First-principles data

compound & symmetry & system & theory & remark & result & lab value \\
\hline
Ir1 Sn4 & P4/nbm & - & DFT-PBEsol & - & formation enthalpy -0.2 eV atom⁻¹ & - \\
Ta$_3$AlC$_2$ MAX phase & - & point defect $\mathrm{Na_{Ta}}$ (3-fold site), 1 in every 24 substituted & DFT-PBEsol & - & ΔE$_{sub}$ 3.4 eV & - \\
tantalum diarsenide & - & thin (101)-oriented layer, approximately 10 Å thick, with P on the outermost As sites & N12 & - & E$_{vac}$ − E$_F$ 4.8 eV & - \\
Ge2 Pd1 Pt1 Si2 V6 & Pm & - & MS-PBEl & doubtful: it includes the strain energy of another functional's geometry & formation enthalpy -0.4 eV atom⁻¹ & - \\
moganite (silicon dioxide) & C2/c & point defect $\mathrm{Yb_{Si}}$ (site 2 of 2), 1 in every 12 substituted & DFT-PBEsol & - & ΔE$_{sub}$ 3.6 eV & - \\
Ge1 Hf2 O8 Ti1 & P2 & point defect $\mathrm{Ti_{i}}^{×}$, 36-atom host supercell & GW (G0W0 from r2SCAN) & - & calculated largest spacing between adjacent energy levels near the Fermi level 1.975 eV; calculated HOMO-LUMO gap 1.644 eV & - \\
C1 N2 Nb1 Ti2(100) & I4mm & film thickness 9.1 Å & BEEF-vdW & - & E$_{vac}$ − E$_F$ 3.6 eV & - \\
CaMgNi2In4 & Amm2 & - & DFT-HSE06 & doubtful: it includes the strain energy of another functional's geometry & formation enthalpy -0.3 eV atom⁻¹ & - \\
Ge1 Mg3 Si1 & Pmc2$_1$ & - & PET-OMAD-S (machine-learned potential) & - & K$_0$ 56 GPa & - \\
Ba3MnNb2O9 & P-3m1 & - & DFT-PBEsol & - & maximum local spin moment 4.169 Bohr magnetons & ordered moment = 4.91 μB (for Mn, 1.5 K, neutron powder diffraction) \\
Al2 Ga3 In1 P6(100) & C2 & film thickness 11.7 Å & DFT-HSE06 & - & E$_{vac}$ − E$_{VBM}$ 5.9 eV & - \\
Ta11Nb & Cmmm & - & DFT-PBEsol & without LO-TO splitting & highest-frequency Γ mode without LO–TO splitting 195 cm⁻¹ & - \\